DD-RSH-CAM gives Nb substituting for Ga in α-Ga2O3 [R-3c] (1 in 16) a calculated max. energy gap near E_F of 4.195 eV, a calculated E_LUMO − E_HOMO of 1.831 eV, a net μ_spin per cell of 2 μB and a maximum site-projected spin moment of 1.172 μB. When undoped Ga2O3 (α, corundum, R-3c) is measured, the band gap is 5.1 eV. HSE06+D3(BJ) gives C_N in ZnN2F2 [C2/m] (1 in 14) a calculated max. energy gap near E_F of 4.249 eV, a calculated E_LUMO − E_HOMO of 2.579 eV, a net μ_spin per cell of 1 μB and a maximum site-projected spin moment of 0.404 μB. r2SCAN+rVV10 gives Re_Mo (site 2 of 2) in beta′-MoO3 (1 in 8) a calculated max. energy gap near E_F of 1.050 eV and a calculated E_LUMO − E_HOMO of 0.000 eV. In experiments on undoped MoO3 (Pnma), the band gap is 2.8 eV (powder, diffuse reflectance). HSE06 predicts that Lu_Hf in tetragonal perovskite HfSrO3 (1 in 6) has a calculated max. energy gap near E_F of 5.064 eV, a calculated E_LUMO − E_HOMO of 0.000 eV, a net μ_spin per cell of 1 μB and a maximum site-projected spin moment of 0.264 μB. When undoped HfSrO3 (cubic perovskite, Pm-3m) is measured, the band gap is 6.1 eV. r2SCAN+D3(BJ)-ATM predicts that ordered In0.8Al0.2Sb [I-4] has a calculated max. energy gap near E_F of 0.506 eV and a calculated E_LUMO − E_HOMO of 0.506 eV. LDA+U predicts that Ge_V in VAlO4 [F-43m] (1 in 4) has a calculated max. energy gap near E_F of 3.286 eV and a calculated E_LUMO − E_HOMO of 0.000 eV. HSE06 gives Hg4SiSe6 [Cc] a calculated max. energy gap near E_F of 0.773 eV and a calculated E_LUMO − E_HOMO of 0.773 eV. r2SCAN+D3(BJ) gives TiVO4 [Pmc21] a calculated max. energy gap near E_F of 1.650 eV and a calculated E_LUMO − E_HOMO of 0.159 eV. PBEsol+D3 predicts that Cd_Ga (site 2 of 2) in β-Ga2Se3 [Cc] (1 in 20) (remark: doubtful: the moment doesn't fit the electron count, so bands are partly filled on this k-mesh) has a calculated max. energy gap near E_F of 1.056 eV and a calculated E_LUMO − E_HOMO of 0.000 eV. Experimentally, undoped Ga2Se3 (β, Cc) has a band gap of 1.96 eV (300 K, indirect, electroabsorption). PBEsol predicts that V_Br[0] (next to 1 Sc) in ScNa2KBr6 [R3] (40-atom cell) has a calculated max. energy gap near E_F of 3.515 eV and a calculated E_LUMO − E_HOMO of 0.000 eV. DSH predicts that Cd2MgS2Se [Cm] has a calculated max. energy gap near E_F of 3.037 eV and a calculated E_LUMO − E_HOMO of 3.037 eV. HSE06 predicts that Al2In2As3Sb [Amm2] has a calculated max. energy gap near E_F of 0.670 eV and a calculated E_LUMO − E_HOMO of 0.670 eV.